DFT results

r2SCAN+D3(BJ) predicts that the (100) surface of Ag2SnSTe2 (Cmc21) (6.6 Å film) has a calculated minimum direct band gap of 1.260 eV.

DFT (PBEsol) gives Ca2Ni3O8 (C2/m) a calculated minimum direct band gap of 0.703 eV.

Experiment gives bulk RhTeCl (C2/m) a band gap of 0.7 eV (295 K, transmission EELS excitation onset). HSEsol predicts that a 2D sheet of RhTeCl (C2/m, #12) (2 layers) has a calculated minimum direct band gap of 1.902 eV.

DFT (PBEsol) predicts that the (110) surface of Si2CGe (Fmm2) (4.9 Å film) has a calculated minimum direct band gap of 0.371 eV.

rev-vdW-DF2 predicts that TiRuO₃ (P2₁/m, #11) has a calculated minimum direct band gap of 0.696 eV.

HISS+SOC predicts that a Cs₂SiH₆(11-20) slab (P-3m1, #164) (11.5 Å film) has a calculated minimum direct band gap of 3.213 eV.

DFT (PBEsol) predicts that the (100) surface of In2GaAlTe4 (C2) (10.5 Å film) (remark: doubtful: the cells may differ in a second way, such as a distortion that only some of them made, so their differences needn't come from the stated change) has a calculated minimum direct band gap of 0.423 eV.

HISS predicts that InAl₂As₃ (Pmn2₁, #31) has a calculated minimum direct band gap of 1.957 eV and a hole effective mass (harmonic mean over directions) of 0.346 m₀.

HSEsol predicts that Ti2GeO6 (C2/c) has a calculated minimum direct band gap of 5.505 eV.

MS0 predicts that a 2D sheet of Pt₂PdSe₆ (P-31m, #162) (1 layer) has a calculated minimum direct band gap of 1.427 eV.

HSE06+D3 gives diphosphorus trisulfide (Pmn2₁, #31) a calculated minimum direct band gap of 3.475 eV.

DFT (PBEsol) gives a RbLi₂F₃(100) slab (Immm, #71) (3.8 Å film) a calculated minimum direct band gap of 5.852 eV.

r2SCAN+D3(BJ) predicts that a 2D sheet of HfSeTe (P-3m1, #164) (5 layers) (remark: doubtful: the gap is so narrow that the bands may be crossed or inverted) has a calculated minimum direct band gap of 0.943 eV.

N12-SX gives a (010) slab of HCdOF (about 11 Å thick (on the ordered crystal's own axes), with Br for the outermost F) a calculated minimum direct band gap of 2.657 eV.

HISS gives AuInTe₂ (Pccm, #49) a calculated minimum direct band gap of 1.858 eV and a hole effective mass (harmonic mean over directions) of 0.461 m₀.

DFT (r2SCAN) predicts that a PbCd₂STe₂(11-20) slab (P3m1, #156) (4.7 Å film) has a calculated minimum direct band gap of 2.539 eV.